{"compound": "TiAu4", "space_group": "I4/m", "method": "SevenNet-0 (machine-learned potential)", "atomic volume [Å^3/atom]": 17.5}
{"compound": "ordered Ta0.5Nb0.5C", "space_group": "P-6m2", "method": "DFT (r2SCAN)", "atomic volume [Å^3/atom]": 13.1}
{"compound": "ordered SnTe0.5SSe0.5", "space_group": "Cm", "method": "PBE+D3(BJ)", "atomic volume [Å^3/atom]": 25.4}
{"compound": "AgPt", "space_group": "P4/mmm", "method": "rSCAN", "atomic volume [Å^3/atom]": 16.2}
{"compound": "2H-BaMnO3", "space_group": "P6_3/mmc", "method": "DFT (PBE)", "remark": "not the ground state", "atomic volume [Å^3/atom]": 14.1, "experiment": "volume = 13.54 Å³/atom (diffraction)"}
{"compound": "ZrBr4", "space_group": "P2/c", "method": "PBE+D3(BJ)", "atomic volume [Å^3/atom]": 32.3}
{"compound": "ordered AlIn0.5Ga0.5O3", "space_group": "R3", "method": "DFT (PBE)", "atomic volume [Å^3/atom]": 10.0}
{"compound": "V6As5P", "space_group": "P-62m", "method": "DFT (PBEsol)", "atomic volume [Å^3/atom]": 14.4}